| formula | symmetry | system | functional | result | experiment |
|---|---|---|---|---|---|
| PbScIO6 | P312 | - | r2SCAN meta-GGA | elastic constant C13 57.14 GPa; elastic constant C33 99.74 GPa; elastic constant C44 38.40 GPa; Poisson's ratio (Hill average) 0.321; longitudinal speed of sound in a polycrystal 4.970 km/s; transverse speed of sound in a polycrystal 2.552 km/s | - |
| Pd9AgBi2 | P4/mmm | - | r2SCAN meta-GGA | volume 16.6 Å³/atom | - |
| C20H20S2 | P-1 | under an applied pressure of 0.5 GPa | r²SCAN+D3(BJ) | volume 8.9 Å³/atom | C20H20S2 (P-1) at ambient pressure: volume 10.03 Å³/atom (300 K, diffraction) |
| NiRh2Ru7 | P3m1 | - | MS-B86bl | density of states within about 0.2 eV of the Fermi level 0.924 states/eV per atom | - |